formula  symmetry  system  theory  remark  result  experiment
Zr6C5  C2/m, monoclinic  -  r²SCAN  -  atomic volume 14.3 Å³/atom  -
Ca2FeAlO5  Ima2, orthorhombic  transition: Néel  r2SCAN+U fit to orders, Monte Carlo  -  Néel temperature from energy mapping 418 K  Néel temperature = 333 K
Cu2Te3 (001) surface  C2/m, monoclinic  -  optB86b-vdW  -  surface energy 0.39 J/m²  -
CsTeSe3  P21/c, monoclinic  -  the study of doping limits (r2SCAN+rVV10, against HSE06's band edges)  -  VBM-referenced Fermi energy at the hole-doping limit -0.62 eV  -
Ag4SnSe5  I4/m, tetragonal  neutral V_Ag  r²SCAN  -  change in net spin moment caused by a single vacancy 0.00 Bohr magnetons  -
LiGe3SbTe5  R3m, rhombohedral  -  r2SCAN+rVV10  -  atomic volume 27.4 Å³/atom  -
La3SiO2N3 (111) surface  Fmm2, orthorhombic  -  r²SCAN  -  surface energy 1.26 J/m²  -
Y3SnN2 (10-11) surface  P63/mmc, hexagonal  -  r2SCAN+rVV10  -  surface energy 1.49 J/m²  -
PrMgSn  Pnma  (101) surface, slab: large  BEEF-vdW, on RPBE's structures  -  H adsorption energy (BEEF-vdW) -0.66 eV  -
Pr2GaSe  Cmcm, orthorhombic  -  HSE  4f levels left out  computed electronic band gap 0.00 eV  -
SrSn3Se4  R-3m  -  a search for surface states (r2SCAN+rVV10)  -  computed total extent of surface states into the band gap 0.00 eV; computed energy by which filled surface states extend into the bandgap 0.00 eV; computed extent of unoccupied surface states into the band gap 0.00 eV  -
hexagonal GeO2  -  -  HSE  -  atomic volume 14.1 Å³/atom  volume = 13.53 Å³/atom (diffraction)